DFT results

PBEsol+D3(BJ) gives Mg5ZnTe6 [P-31m] (remark: without LO-TO splitting) a maximum zone-center phonon frequency (no LO-TO splitting) of 315 cm⁻¹.
DFT-PBEsol gives LuScAu2O6 [P2/m] (+3% biaxial strain in the (100) plane) (remark: without LO-TO splitting) a maximum zone-center phonon frequency (no LO-TO splitting) of 739 cm⁻¹.
DFT-r2SCAN gives Mg2LaHgP3 [P6_3/mmc] (+2.4% uniaxial strain along [11-20], other dimensions held) (remark: without LO-TO splitting) a maximum zone-center phonon frequency (no LO-TO splitting) of 384 cm⁻¹.
DFT-PBEsol gives CaMgAu2Al [I-4m2] (remark: without LO-TO splitting) a maximum zone-center phonon frequency (no LO-TO splitting) of 305 cm⁻¹.
Stillinger-Weber (force field) gives ordered Cd0.25Zn0.5Hg0.25Se0.25Te0.75 [Cm] (-1% biaxial strain in the (001) plane) (remark: without LO-TO splitting) a maximum zone-center phonon frequency (no LO-TO splitting) of 293 cm⁻¹.
PET-OMat-S (machine-learned potential) gives Ti2NbSi2 [P4/mbm] (+1.5% uniaxial strain along [110]) (remark: without LO-TO splitting) a maximum zone-center phonon frequency (no LO-TO splitting) of 456 cm⁻¹.
DFT-HSE06 predicts that VIr2Zn [P4/mmm] (+2% biaxial strain in the (001) plane, other dimensions held) (remark: without LO-TO splitting) has a maximum zone-center phonon frequency (no LO-TO splitting) of 287 cm⁻¹.
HSE12s+SOC predicts that WPd2In [P4/mmm] (remark: without LO-TO splitting) has a maximum zone-center phonon frequency (no LO-TO splitting) of 176 cm⁻¹.
DFT-PBEsol gives CoNiCuSn2 [P3m1] (+2% biaxial strain in the (11-20) plane, other dimensions held) (remark: without LO-TO splitting) a maximum zone-center phonon frequency (no LO-TO splitting) of 257 cm⁻¹.
Measurements on CaCuO2 (infinite-layer, P4/mmm) find a highest zone-centre phonon of 573 cm⁻¹ (film, 300 K, infrared reflectivity). DFT-HSE06 predicts that CaCuO2 [P4/mmm] (+2% biaxial strain in the (100) plane) (remark: without LO-TO splitting) has a maximum zone-center phonon frequency (no LO-TO splitting) of 636 cm⁻¹.
PET-OMAD-S (machine-learned potential) gives CaLiBi [I4/mmm] (remark: without LO-TO splitting) a maximum zone-center phonon frequency (no LO-TO splitting) of 289 cm⁻¹.
DFT-r2SCAN gives Ba3SrCa2S6 [Cm] (remark: without LO-TO splitting) a maximum zone-center phonon frequency (no LO-TO splitting) of 279 cm⁻¹.